Calculated properties

Task: estimate the r2SCAN meta-GGA result for BeSiN2 (#115).
Answer: mean atomic volume 8.3 A^3/atom
Experimentally, BeSiN2 (Pna21) has a volume of 8.36 Å³/atom (diffraction).

Q: What does r²SCAN+rVV10 give for ZrN2O5 (C2/m)?
A: The mean atomic volume is 14.3 A^3/atom.

Q: What does r2SCAN meta-GGA give for Ga5C (#5)?
A: The mean atomic volume is 17.6 A^3/atom.

Q: What does r²SCAN+rVV10 give for Hf3P2S3 (#12)?
A: The mean atomic volume is 20.0 A^3/atom.

Task: estimate the r²SCAN+rVV10 result for PbSnSe3 (Pnma).
Answer: mean atomic volume 26.9 A^3/atom

Q: What does r2SCAN meta-GGA give for GaMn2C MAX phase (#194)?
A: The mean atomic volume is 11.3 A^3/atom.

Q: What does r2SCAN meta-GGA give for Ti7Mn4Co4Ga (P-43m)?
A: The mean atomic volume is 12.7 A^3/atom.

Q: What does r2SCAN meta-GGA give for VTiN2 (#13)?
A: The mean atomic volume is 9.2 A^3/atom.

Q: What does r²SCAN+U give for RbFe3V2O10 (R3)?
A: The mean atomic volume is 15.3 A^3/atom.

Task: estimate the optB88-vdW result for Ti2BaTe4 (#10).
Answer: mean atomic volume 32.8 A^3/atom

Q: What does r2SCAN meta-GGA give for Nb7Ge (#123) (spin polarisation off)?
A: The mean atomic volume is 17.6 A^3/atom.

Q: What does r²SCAN+rVV10 give for Cu2Pd3Te4 (P4mm)?
A: The mean atomic volume is 21.6 A^3/atom.

Task: estimate the r²SCAN+rVV10 result for ThTe2 (#62).
Answer: mean atomic volume 31.6 A^3/atom

Q: What does r2SCAN meta-GGA give for Zr2SiO6 (#14)?
A: The mean atomic volume is 11.3 A^3/atom.

Task: estimate the r²SCAN+rVV10 result for LiNaS (#189).
Answer: mean atomic volume 17.0 A^3/atom

Q: What does r²SCAN+rVV10 give for AuSb4P5 (#3)?
A: The mean atomic volume is 25.1 A^3/atom.